Computed values

AM05 gives LaBiAl2O6 (space group Imm2, orthorhombic) (+3% strain applied along the [100] axis) a theoretical band gap of 3.47 eV.

PBEsol gives AlPt2Si2 (space group C2/m, monoclinic) a theoretical band gap of 0.00 eV.

RS-DDH predicts that Sn2O3 (space group P2_1/c, monoclinic) (-2.25% (001) biaxial strain, out-of-plane dimension fixed) has a theoretical band gap of 2.32 eV.

r2SCAN gives HfZrZn (space group P6_3/mmc, hexagonal) a theoretical band gap of 0.00 eV.

HISS gives MgYPt2 (space group Fm-3m, cubic) a theoretical band gap of 0.00 eV.

WC gives PdNiAuIn (space group Pmmm, orthorhombic) (-3% (001) biaxial strain, out-of-plane dimension fixed) a theoretical band gap of 0.00 eV.

When Al0.8In0.2N (alloy, P63mc) is measured, the band gap is 4.44 eV (film, in the basal plane, 300 K, spectroscopic ellipsometry). PBEsol gives InAl4N5 (space group I-4, tetragonal) a theoretical band gap of 2.77 eV.

SCAN0 predicts that La2O2Te (space group I4/mmm, tetragonal) has a theoretical band gap of 3.70 eV.

HSE06 gives Ba2CaO3 (space group C2/c, monoclinic) (shear strain of +1.2% between the [001] and [010] directions) a theoretical band gap of 4.52 eV.

evGW0@r2SCAN predicts that Li2TlAsI6 (space group R-3, rhombohedral) (+1% strain applied along the [0001] axis) has a theoretical band gap of 3.27 eV.

HSE06 predicts that Mg2SbAsO6 (space group Cmcm, orthorhombic) has a theoretical band gap of 4.37 eV.

rSCAN predicts that CaSr3S4 (space group P4/mmm, tetragonal) has a theoretical band gap of 2.84 eV.